Computed values

Zn6SSe5 in Cm | DFT-PBEsol | formation energy: -0.68 eV/atom
Sn2Fe3Mn3 in P-6m2 | MACE-MPA-0 (machine-learned potential) | elastic constant C44: 38.77 GPa | highest zone-centre vibration of the computed cell: 209.2 cm⁻¹ | Poisson's ratio (Hill average): 0.250 | longitudinal speed of sound in a polycrystal: 3.997 km/s | transverse speed of sound in a polycrystal: 2.306 km/s | elastic Debye temperature: 313.5 K
Ag2PtNiMo4 in Pmm2, 1 + 1 superlattice | TPSS | density of states within about 0.4 eV of the Fermi level: 0.743 states/eV per atom
SnPb5S6 in C2/m | DFT-r2SCAN | density: 7.079 g/cm³ | mean distance to the nearest neighbour: 2.949 Å | lattice constant a: 7.288 Å | lattice constant b: 12.62 Å | lattice constant c: 7.287 Å | β of the conventional cell: 109.5 °
Ni3Co3N2 in P321, 1 + 1 superlattice | MACE-MPA-0 (machine-learned potential) | shear modulus (Hill average): 65.28 GPa | Young's modulus (Hill average): 175.1 GPa | highest zone-centre vibration of the computed cell: 444.0 cm⁻¹ | Poisson's ratio (Hill average): 0.341 | longitudinal speed of sound in a polycrystal: 5.687 km/s | transverse speed of sound in a polycrystal: 2.794 km/s
Sb2Se2Te, two-dimensional (2D) nanosheet | r2SCAN+D4 (remark: doubtful: it includes the strain energy of another functional's geometry) | formation energy: -0.18 eV/atom
TaNbPb2S4 in P-6m2, 1 + 1 superlattice | BLYP | computed band gap: 0.00 eV
InSe, sheet, two layers, turned 180°, Se over a hollow | r2SCAN+rVV10 | binding energy of the two layers: 0.234 J/m²
IrNi in P4/mmm, 1 + 1 superlattice | DFT-PBEsol | density of states within about 0.4 eV of the Fermi level: 1.428 states/eV per atom
WGeSi in Cmmm | DFT-PBEsol | formation energy: -0.17 eV/atom
WTeO6 in R-3, 1 + 1 superlattice | DFT-r2SCAN | electron effective mass: 0.60 m_e
PbBr2, sheet, two layers, parallel, Br over a deeper Br | rev-vdW-DF2 | ionization potential: 7.05 eV
HgZnMn6CN in P4mm, 1 + 1 superlattice | MACE-MPA-0 (machine-learned potential) | volume: 12.1 Å³/atom
α-cesium lead chloride | PET-OMat-S (machine-learned potential) | volume: 37.7 Å³/atom [measured: volume 35.22 Å³/atom (diffraction)]
MoSe2 (molybdenum diselenide), two-dimensional (2D) nanosheet, two layers, turned 180°, Se over a hollow | HSE06@PBE | computed smallest direct gap: 2.121 eV
TiZrN2 in P4/mmm, 1 + 1 superlattice | LAK | density of states within about 0.4 eV of the Fermi level: 0.437 states/eV per atom
Bi2Se2Te, sheet, two layers, turned 180°, Se over Bi | PBE+D3(BJ) | ionization potential: 5.50 eV
ZrGeSi in Fdd2 | DFT-PBE | volume: 17.4 Å³/atom
AsSbSe2Te, two-dimensional (2D) nanosheet, two layers, turned 180°, Se over Te | PBE+D3(BJ) (remark: doubtful) | computed smallest direct gap: 0.523 eV
ZnSnTe2, two-dimensional (2D) nanosheet, two layers, turned 180°, Te over Te | PBE+D3(BJ) (remark: doubtful) | electron affinity: 5.29 eV
ZnCd3S2Te2 in Pm | PET-MAD-S 1.6 (machine-learned potential) | bulk modulus: 47 GPa
Zn3LiNaTe4 in P-43m, 1 + 1 superlattice | DFT (LDA) | volume: 27.0 Å³/atom
2H-AgCoO2 in P63/mmc | PET-OMat-S (machine-learned potential) | volume: 11.2 Å³/atom
Ti2ZrHfN4 in P2/m, 2 + 2 superlattice | MACE-MPA-0 (machine-learned potential) | volume: 10.9 Å³/atom
Fe2PtNi in P4/mmm, 1 + 1 superlattice | DFT-PBE | volume: 12.7 Å³/atom
Mg3O2S in P-3m1 | SevenNet-l3i5 (machine-learned potential) | formation energy: -2.05 eV/atom
TaCsSe3 in P6_3mc | PET-OMat-S (machine-learned potential) | volume: 33.0 Å³/atom
Cu2AgNi in P4/mmm | SevenNet-0 (machine-learned potential) | formation energy: 0.15 eV/atom
ScSbSe2Te, two-dimensional (2D) nanosheet | PBE+D3(BJ) | computed band gap: 0.61 eV
NbMoS4 in Cm | optB88-vdW (remark: doubtful: it includes the strain energy of another functional's geometry) | formation energy: -1.12 eV/atom
Ta2NbTiSi8 in C222, 2 + 2 superlattice | DFT-PBE | density of states within about 0.4 eV of the Fermi level: 0.320 states/eV per atom
MoTaN2 in P-6m2 | PW91 | density of states within about 0.4 eV of the Fermi level: 0.434 states/eV per atom